Q: What does RPBE give for K3SbS4 (Cmc21)?
A: The unit cell dimension a is 11.310 Å, the unit cell dimension b is 11.871 Å and the lattice parameter c is 8.035 Å.
Measurements on it find a = 10.731, b = 11.279, c = 7.709 Å (powder, 295 K, synchrotron X-ray diffraction, on the paper's own axes).

Q: What does r²SCAN give for A15 Nb3Sn (Pm-3n)?
A: The unit cell dimension a is 5.302 Å.
In the lab, Nb3Sn (Pm-3n) shows a = 5.29 Å.